DFT results

We ran MACE-MPA-0+D3(BJ) (machine-learned potential) on ferroelectric sodium nitrite (uniaxial [001] strain of +1.6%) (remark: without LO-TO splitting) and found that its maximum zone-center phonon frequency (no LO-TO splitting) is 1321 cm-1. Measurements on unstrained NaNO2 (ferroelectric, Imm2) find a highest zone-centre phonon of 1320 cm⁻¹ (298 K, A1 internal mode nu1, only TO modes listed).

When SnTiS3Se in #156 is calculated with MACE-MPA-0+D3(BJ) (machine-learned potential) (remark: without LO-TO splitting), the maximum zone-center phonon frequency (no LO-TO splitting) is 354 cm-1.

When osmium monosilicide in #221 is calculated with LAK (remark: without LO-TO splitting), the maximum zone-center phonon frequency (no LO-TO splitting) is 237 cm-1.

We ran r²SCAN+D3(BJ)-ATM on Li4AsH in #88 (uniaxial strain ∥ [001]: -2.25%, transverse dimensions constant) (remark: without LO-TO splitting) and found that its maximum zone-center phonon frequency (no LO-TO splitting) is 985 cm-1.

We ran PBE+D3+SOC on trigonal tellurium in #152 (biaxially strained by -1% in the (0001) plane) (remark: without LO-TO splitting) and found that its maximum zone-center phonon frequency (no LO-TO splitting) is 119 cm-1. Experiment gives unstrained Te (P3221) a highest zone-centre phonon of 141 cm⁻¹ (Raman at room temperature).

When indium nitride (biaxially strained by -2.25% in the (11-20) plane) is calculated with PBEsol (remark: without LO-TO splitting), the maximum zone-center phonon frequency (no LO-TO splitting) is 574 cm-1. Experiment gives InN (F-43m) a highest zone-centre phonon of 457 cm⁻¹ (film, Raman scattering).

When LaMg2Te3F in #187 (biaxially strained by +1.6% in the (0001) plane) is calculated with PBEsol (remark: without LO-TO splitting), the maximum zone-center phonon frequency (no LO-TO splitting) is 276 cm-1.

We ran PET-MAD-S 1.6 (machine-learned potential) on SnZrS4 in #115 (remark: without LO-TO splitting) and found that its maximum zone-center phonon frequency (no LO-TO splitting) is 382 cm-1.

We ran PET-OMAD-S+D3(BJ) (machine-learned potential) on Al2SeS in #187 (remark: without LO-TO splitting) and found that its maximum zone-center phonon frequency (no LO-TO splitting) is 487 cm-1.

We ran PBE on ZnTe in F-43m (+2% biaxial strain in the (001) plane, other dimensions held) (remark: without LO-TO splitting) and found that its maximum zone-center phonon frequency (no LO-TO splitting) is 157 cm-1. Experiment gives unstrained ZnTe (zinc blende, F-43m) a highest zone-centre phonon of 177 cm⁻¹ (single crystal, 300 K, off-resonance Raman).

We ran PBE on AgTa3 in #221 (remark: without LO-TO splitting) and found that its maximum zone-center phonon frequency (no LO-TO splitting) is 186 cm-1.

We ran PBEsol on In2SbCl in #31 (uniaxial [010] strain of -1%) (remark: without LO-TO splitting) and found that its maximum zone-center phonon frequency (no LO-TO splitting) is 217 cm-1.